First-principles data

[rev-vdW-DF2] CB4Cl6O (space group R3m): me* = 3.28 mₑ
[PET-OMat-S (machine-learned potential)] rhombohedral In2Sn5 (space group R-3m): V/N = 28.3 Å3/atom
[LDA] tetragonal Co2RuNi2Al5 (space group P4mm) (remark: doubtful: it includes the strain energy of another functional's geometry): formation energy per atom = -0.66 eV/atom
[r2SCAN] orthorhombic ordered Mn2FeAl0.5Ga0.5 (space group Pmmm): electron spin polarization in an energy window around EF = 58.24 %, max. atomic spin moment ms = 2.700 μ_B
[r2SCAN] monoclinic InGa4P2N2Sb (space group Cm), under 2.5 GPa: density of electronic states g(E) within roughly 0.2 eV on either side of the Fermi level = 0.104 states/eV per atom
[r2SCAN] trigonal Mg5HgS4Se2 (space group P3m1), -3% equibiaxial strain in (11-20): calculated bandgap energy = 1.56 eV
[MACE-MPA-0 (machine-learned potential)] tetragonal MgSnS2 (space group P4/mmm): V/N = 21.9 Å3/atom
[HSE06@PBE] rock-salt NaCl (space group Fm-3m), +1.5% biaxial strain in the (110) plane: calculated minimum vertical band gap = 6.327 eV [observed: unstrained NaCl (Fm-3m): band gap = 9.0 eV]
[HSE06] monoclinic ordered Ba0.2Ca0.8Te0.6Se0.4 (space group Cm), +2.4% biaxial strain in (010), no Poisson relaxation (remark: doubtful): me* = 0.39 mₑ
[r2SCAN+D4] C2H5F6N2As (space group P21/c): V/N = 10.2 Å3/atom
[r2SCAN] In2W3O12 (space group Pbcn), +1.5% biaxial strain in the (001) plane: V/N = 19.1 Å3/atom [observed: unstrained In2W3O12 (Pbcn): volume = 18.38 Å³/atom (diffraction)]
[r2SCAN+D3(BJ)-ATM] orthorhombic CaSO (space group Imm2): hole conductivity effective mass (directional harmonic mean) = 1.202 mₑ
[DD-r2SCANH] C7H10O5 (space group P1): calculated bandgap energy = 9.29 eV
[HSEsol] trigonal Ru5Pt2Si2Ge2 (space group P3m1): calculated bandgap energy = 0.00 eV
[r2SCAN] orthorhombic Fr4CuBr3 (space group Cmmm) (remark: doubtful): hole conductivity effective mass (directional harmonic mean) = 1.884 mₑ
[HSE06] hexagonal Mg2RuIn (space group P6_3/mmc): calculated bandgap energy = 0.00 eV
[PBEsol] D019 Fe3Ge (space group P63/mmc), -3.6% biaxial strain in the (0001) plane: V/N = 10.9 Å3/atom [observed: unstrained Fe3Ge (P63/mmc): volume = 12.21 Å³/atom (diffraction)]
[LDA] InSeCl7 (space group P1), at 1 GPa: calculated minimum vertical band gap = 2.788 eV
[SevenNet-l3i5+D3(BJ) (machine-learned potential)] CBr3F3Ge (space group C2/m): formation energy per atom = -1.20 eV/atom
[PBEsol] Nb3WCo2Ge3 (space group Amm2): formation energy per atom = -0.41 eV/atom
[r2SCAN] rhombohedral FeInF6 (space group R-3m) (remark: not the ground state; without LO-TO splitting): top zone-centre optical mode = 598 cm-1
[PET-OMat-S (machine-learned potential)] tetragonal ordered ScRh2Sn0.5Ge0.5 (space group P4/nmm): shear modulus (VRH average) = 68.14 GPa, modulus of elasticity (Hill average) = 178.8 GPa, elastic stiffness coefficient c11 = 226.2 GPa, elastic stiffness coefficient c12 = 123.1 GPa, elastic stiffness coefficient c13 = 126.9 GPa, elastic stiffness coefficient c33 = 223.3 GPa
[HSE06+BSE] rhombohedral Pb3SeO6 (space group R-3): RI at 589 nm (incl. excitons) = 2.680
[SevenNet-l3i5+D3(BJ) (machine-learned potential)] Se2Br (space group C2/m), on the lattice of Se2Cl: shear modulus (VRH average) = 9.37 GPa, modulus of elasticity (Hill average) = 26.80 GPa, isotropic Poisson ratio (VRH) = 0.430